AgCuZnSnSe4 (I-4) by HSE06 → calculated minimum vertical gap between the valence and conduction bands 0.88 eV, density ρ 5.58 g/cc, energy relative to competing phases 11 meV/atom; vs experimental value: AgCuZnSnSe4 (alloy, I-4): band gap = 1.12 eV (film)
Cd2SiS4 (I-4, tetragonal) by HSE06 → calculated minimum vertical gap between the valence and conduction bands 3.42 eV
InZnAgTe3 (I-42d, tetragonal) by HSE06 → calculated minimum vertical gap between the valence and conduction bands 1.23 eV, density ρ 5.73 g/cc, energy relative to competing phases 10 meV/atom
VLi2F4 (Imma, orthorhombic) by HSE06 → calculated minimum vertical gap between the valence and conduction bands 4.61 eV
Cd3MnTe4 (Pmm2) by HSE06 → calculated minimum vertical gap between the valence and conduction bands 2.01 eV, calculated energy gap including spin-orbit interaction 1.80 eV
Ti3GeO8 (C222) by HSE06 → calculated minimum vertical gap between the valence and conduction bands 3.97 eV
MgNa2GeTe4 (I-4, tetragonal) by HSE06 → calculated minimum vertical gap between the valence and conduction bands 1.94 eV
Y2TeSe2 (Immm, orthorhombic) by HSE06+D3 → calculated minimum vertical gap between the valence and conduction bands 2.45 eV, density ρ 5.10 g/cc, energy relative to competing phases 80 meV/atom
chalcopyrite MgSiAs2 by HSE06 → calculated minimum vertical gap between the valence and conduction bands 1.81 eV, calculated energy gap including spin-orbit interaction 1.76 eV; vs experimental value: band gap = 1.83 eV, optical gap = 1.83 eV (at an unstated temperature)
ScSb3S6 (R-3) by HSE06 → calculated minimum vertical gap between the valence and conduction bands 2.39 eV, calculated energy gap including spin-orbit interaction 2.27 eV
LiBC (I4/mcm) by HSE06 → calculated minimum vertical gap between the valence and conduction bands 1.83 eV, density ρ 1.87 g/cc, energy relative to competing phases 329 meV/atom
Cd4ZnTe5 (I-4) by HSE06 → calculated minimum vertical gap between the valence and conduction bands 1.62 eV, calculated energy gap including spin-orbit interaction 1.32 eV; vs experimental value: Cd0.8Zn0.2Te (alloy, F-43m): optical gap = 1.57 eV (300 K, transmission cut-on energy, optical transmission)
Be4Te3Se (P-4m2) by HSE06 → calculated minimum vertical gap between the valence and conduction bands 2.60 eV
Zn3MgTe4 (I-42m, tetragonal) by HSE06 → calculated minimum vertical gap between the valence and conduction bands 2.39 eV, calculated energy gap including spin-orbit interaction 2.09 eV; vs experimental value: Zn3MgTe4 (alloy, F-43m): band gap = 2.4 eV (UV-vis-NIR transmittance)
ErSiO (R-3m) by HSE06 (remark: 4f levels left out) → calculated minimum vertical gap between the valence and conduction bands 1.62 eV, calculated energy gap including spin-orbit interaction 1.21 eV
ReTlO4 (I4_1/a, tetragonal) by r2SCAN → calculated minimum vertical gap between the valence and conduction bands 3.43 eV
SnZnSrSe4 (Ama2, orthorhombic) by HSE06 → calculated minimum vertical gap between the valence and conduction bands 2.68 eV, calculated energy gap including spin-orbit interaction 2.56 eV; vs experimental value: SnZnSrSe4 (orthorhombic): band gap = 1.82 eV
CdCu2SiSe4 (Pc, monoclinic) by HSE06 → calculated minimum vertical gap between the valence and conduction bands 1.69 eV
Al22Mg7O40 (Cm, monoclinic) by HSE06 → calculated minimum vertical gap between the valence and conduction bands 5.60 eV
Pt2La2O7 (Fd-3m, cubic) by HSE06 → calculated minimum vertical gap between the valence and conduction bands 2.95 eV, density ρ 8.98 g/cc, energy relative to competing phases -39 meV/atom
Mo2ZrO8 (Pmn2_1, orthorhombic) by HSE06 → calculated minimum vertical gap between the valence and conduction bands 4.76 eV
Bi2Ga4O9 (P21212) by HSE06 → calculated minimum vertical gap between the valence and conduction bands 4.23 eV; vs experimental value: Bi2Ga4O9 (Pbam): band gap = 2.75 eV (powder)
Bi3RuO7 (C2221) by HSE06 → calculated minimum vertical gap between the valence and conduction bands 1.10 eV
Ti4SnO10 (P-1) by HSE06 → calculated minimum vertical gap between the valence and conduction bands 3.45 eV
Ca2V2O7 (P-1) by HSE06 → calculated minimum vertical gap between the valence and conduction bands 4.71 eV, density ρ 3.34 g/cc, energy relative to competing phases -38 meV/atom; vs experimental value: band gap = 2.67 eV (powder, UV-visible absorption edge)
LiLaTe2 (R-3m) by HSE06 → calculated minimum vertical gap between the valence and conduction bands 2.68 eV
ZnSiAsP (I212121) by HSEsol → calculated minimum vertical gap between the valence and conduction bands 1.77 eV, calculated energy gap including spin-orbit interaction 1.68 eV, density ρ 4.17 g/cc, energy relative to competing phases 8 meV/atom
BiCaNaF6 (P3, trigonal) by HSE06 → calculated minimum vertical gap between the valence and conduction bands 6.98 eV
Ta3BiO9 (P2_1/m, monoclinic) by HSE06 → calculated minimum vertical gap between the valence and conduction bands 4.27 eV, density ρ 8.82 g/cc, energy relative to competing phases 12 meV/atom
Ca2PbO4 (Pbam) by r2SCAN+rVV10 → calculated minimum vertical gap between the valence and conduction bands 2.20 eV
InCuTeS (I2_12_12_1, orthorhombic) by HSE06 → calculated minimum vertical gap between the valence and conduction bands 0.92 eV, calculated energy gap including spin-orbit interaction 0.78 eV, density ρ 5.44 g/cc, energy relative to competing phases 48 meV/atom
trirutile-type Ta2MgO6 by HSE06 → calculated minimum vertical gap between the valence and conduction bands 4.48 eV, calculated energy gap including spin-orbit interaction 4.45 eV; vs experimental value: band gap = 4.28 eV (absorption edge in optical transmission), optical gap = 4.28 eV (at an unstated temperature, from the absorption edge in transmission, on a single crystal)